First-principles data

ZnGaAsS (space group R3m) was studied in HISS, where its average volume per atom equals 21 Å³ per atom.

Within HSE06 hybrid DFT, tetragonal Ti₂Mo₂Cu (space group I4/mmm, tetragonal) is found to have a calculated VBM–CBM gap of 0.0 eV.

Within HSE06 hybrid DFT, tetragonal Ba₄PbTe₅ (space group I4/mmm, tetragonal) is found to have a crystallographic density Dx of 5.517 g/cm3, an average nearest-neighbor distance of 3.412 Å, an a-axis lattice constant of 4.915 Å, a unit-cell edge length c of 34.75 Å and an average Pb-site bond length (6 nearest neighbors) of 3.432 Å.

tetragonal Mn₄GaC (space group I422, tetragonal) was studied in SevenNet-l3i5 (machine-learned potential) (remark: not the ground state; doubtful: it relaxed to a cell whose proportions differ from the given one's by over 8%), where its average volume per atom equals 11 Å³ per atom.

1T-HfS₂ ([1-100] axis strained by +3.6%, remaining dimensions unchanged) was studied in DFT-LDA, where its calculated VBM–CBM gap equals 1.0 eV. When unstrained HfS2 (P-3m1) is measured, the band gap is 2.0 eV (indirect).

Within optB86b-vdW, tetragonal LaNbGe (space group P4/nmm, tetragonal) is found to have a heat of formation of -0.6 eV atom⁻¹.

monoclinic BiSbTe₃ (space group P2₁/m, monoclinic) was studied in HSE06 hybrid DFT, where its wavenumber of the lowest-lying optical phonon at the Brillouin zone centre (negative if imaginary) equals 26.85 cm^-1.

orthorhombic LaAuSe₂ (space group Pnnm, orthorhombic) (biaxial ε∥ = -1.5%, (010) plane) was studied in MN15, where its calculated smallest direct gap equals 3.614 eV.

rhombohedral LaYSnSe (space group R3m, rhombohedral) was studied in WC, where its mean density of states in a window of roughly ±0.2 eV centred on EF equals 0.384 states/eV per atom and its mean Fermi speed equals 3.755 10⁵ m/s.

hexagonal SrPdAu₄ (space group P-6m2, hexagonal) was studied in HSE06 hybrid DFT, where its heat of formation equals -0.5 eV atom⁻¹.

AgCu2AsS4 (space group I-42m) was studied in GGA-PBEsol, where its single-crystal elastic constant C44 equals 33.10 GPa, its isotropic Poisson ratio (VRH) equals 0.353, its aggregate compressional wave velocity VP equals 4.865 km s⁻¹, its speed of sound (shear waves, polycrystal) equals 2.317 km s⁻¹ and its Debye characteristic temperature from elastic data equals 291.0 K.

Within PET-OMAD-S (machine-learned potential), Ta2PdSi2 (space group Immm) (remark: without LO-TO splitting) is found to have a highest Γ-point phonon frequency of 491 cm^-1.

Within optPBE-vdW, TiMoCu (space group P4/nmm) is found to have a heat of formation of -0.2 eV atom⁻¹.

Within OFR2, monoclinic ordered SrCd₂Al₀.₅In₀.₅Si (space group C2, monoclinic) (at 0.5 gigapascals) is found to have a mean density of states in a window of roughly ±0.2 eV centred on EF of 0.223 states/eV per atom.

monoclinic Au₂CdSiSe₂Te₂ (space group C2, monoclinic) was studied in GGA-PBEsol, where its wavenumber of the lowest-lying optical phonon at the Brillouin zone centre (negative if imaginary) equals 27.13 cm^-1.

tetragonal ScSbO₄ (space group I4₁/a, tetragonal) was studied in r2SCAN+D3(BJ) (remark: doubtful), where its directional harmonic mean hole mass ⟨1/mh*⟩⁻¹ equals 2.711 m_0.

Within WC, K3PbSe3 (space group C2/m) is found to have a heat of formation of -0.9 eV atom⁻¹.

Within r2SCAN meta-GGA, monoclinic ordered GaAs₀.₂Sb₀.₈ (space group Cm, monoclinic) is found to have a heat of formation of -0.3 eV atom⁻¹.

Within WC, tetragonal RbCl₂ (space group I4/mmm, tetragonal) is found to have a wavenumber of the lowest-lying optical phonon at the Brillouin zone centre (negative if imaginary) of 23.74 cm^-1.

cubic TiNbMoCu (space group F-43m, cubic) (biaxial ε∥ = +0.5%, (001) plane) was studied in r2SCAN meta-GGA (remark: without LO-TO splitting), where its highest Γ-point phonon frequency equals 237 cm^-1.

monoclinic ordered Pt₃Si₀.₅Ge₁.₅ (space group C2/m, monoclinic) was studied in GGA-PBEsol, where its bulk modulus B equals 200 GPa.

Within TM, trigonal Pd₂In₃ (space group P-3m1, trigonal) (uniaxial [0001] strain of -1.2%) is found to have a mean density of states in a window of roughly ±0.2 eV centred on EF of 0.297 states/eV per atom, a ΔE vs. the undeformed cell of 1.787 meV per atom and a longitudinal stress in uniaxial tension (+) or compression (−) of -1.774 GPa.

TiAgAl2 (space group P-6m2) was studied in WC, where its heat of formation equals -0.2 eV atom⁻¹.

Within PET-OMAD-S (machine-learned potential), Ba3SrZn4In4 (space group Pm) is found to have a bulk modulus B of 33 GPa.

Within DFT-LDA, cubic ordered Na₂Se₀.₂₅S₀.₇₅ (space group Pm-3m, cubic) (remark: doubtful: it includes the strain energy of another functional's geometry) is found to have an energy of mixing ΔE_mix (reference states: Na₂S and Na₂Se, both in space group Fm-3m) of 3.201 meV per atom.

Within PET-OMAD-S (machine-learned potential), FeB-type HfB (space group Pnma) is found to have a Voigt–Reuss–Hill shear modulus of 133.3 GPa, a Young's modulus (Voigt–Reuss–Hill average) of 319.5 GPa, an isotropic Poisson ratio (VRH) of 0.198, an aggregate compressional wave velocity VP of 5.351 km s⁻¹, a speed of sound (shear waves, polycrystal) of 3.284 km s⁻¹ and a Debye characteristic temperature from elastic data of 462.4 K.

Within HSE06 hybrid DFT, monoclinic TiNbCN (space group P2₁/m, monoclinic) is found to have a calculated VBM–CBM gap of 0.0 eV.

Within SCAN, D022 TaNi₃ (space group I4/mmm, tetragonal) is found to have an average volume per atom of 12 Å³ per atom. Experiment gives TaNi3 (I4/mmm) a volume of 12.26 Å³/atom (diffraction).

orthorhombic Ca₄MgTe₅ (space group Immm, orthorhombic) was studied in GGA-PBEsol, where its directional harmonic mean hole mass ⟨1/mh*⟩⁻¹ equals 0.338 m_0, its Voigt–Reuss–Hill shear modulus equals 25.66 GPa, its Young's modulus (Voigt–Reuss–Hill average) equals 63.94 GPa, its frequency of the highest optical mode at Γ in the computed cell equals 214.1 cm^-1, its isotropic Poisson ratio (VRH) equals 0.246 and its aggregate compressional wave velocity VP equals 4.097 km s⁻¹.

rhombohedral Nb₂AuC (space group R-3m, rhombohedral) ((10-10) biaxial strain, ε∥ = +1.5%, ε⊥ = 0) was studied in HSE06 hybrid DFT (remark: without LO-TO splitting), where its highest Γ-point phonon frequency equals 658 cm^-1.

rhombohedral Zr₂BiSb (space group R3m, rhombohedral) (uniaxial [0001] strain of -0.75%) was studied in HSE06 hybrid DFT, where its average volume per atom equals 25 Å³ per atom.

Within GGA-PBEsol, orthorhombic MgIn₂O₄ (space group Cmcm, orthorhombic) is found to have a heat of formation of -1.8 eV atom⁻¹.